Computed values

Compound & Space group & Case & Functional & Result & experimental value \\
\hline
tetragonal Li2CaTiO4 & I-42m & - & r2SCAN+U & theoretical bandgap energy 5.04 eV & - \\
trigonal Ni2BeSi2 & P-3m1 & pH: 7 & a Pourbaix diagram (r2SCAN, with tabulated energies of ions and oxides) & Pourbaix decomposition energy at pH 7 and 1.23 V 5.32 eV atom⁻¹; atomic fraction lost to dissolution or gas evolution at pH 7 and 1.23 V (excluding O and H) 70 %; V(O-containing solid products)/V(parent) at pH 7, E = 1.23 V 0.7 & - \\
cubic Eu3PbN & Pm-3m & - & r2SCAN+rVV10 & largest atomic magnetic moment 6.54 μ_B; magnetization 1.85 T; unsigned degree of spin polarisation at EF 95 %; energy advantage of parallel spin alignment over the best alternative arrangement 7 meV per magnetic atom & - \\
Li5GaSe4 & I-42m & - & HSE06 & theoretical bandgap energy 3.11 eV & Li5GaSe4 (monoclinic Li5GaS4-type, P21/m): band gap = 3.2 eV (powder, diffuse reflectance spectroscopy) \\
orthorhombic K2Co2HCl5 & Pmm2 & - & r2SCAN+U+rVV10 & crystallographic density Dx 3.03 g/cc; energy relative to the most stable decomposition products 97 meV per atom & - \\
tetragonal NaZnSb & P4/nmm & - & r2SCAN & shear modulus μ 15 GPa; Young's modulus (Y) 39 GPa & - \\
rhombohedral Co2Be7Si2 & R3m & - & PBE & E_f -0.20 eV atom⁻¹ & - \\
monoclinic Cs2SF6 & Pc & - & r2SCAN & E_f -2.28 eV atom⁻¹ & - \\
tetragonal EuPd2AuP & P4/nmm & - & r2SCAN & compression modulus 109 GPa & - \\
tetragonal RhSbO4 & I41md & - & DD-r2SCANH with spin-orbit coupling & Eg^dir − Eg (DD-r2SCANH) 0.16 eV & - \\
RbPF6 & P63mc & - & r2SCAN & total magnetic moment per atom 0.00 μB per atom & - \\
monoclinic Cu3MnO5 & C2/m & - & r2SCAN & V/N 10.3 Å³ per atom & - \\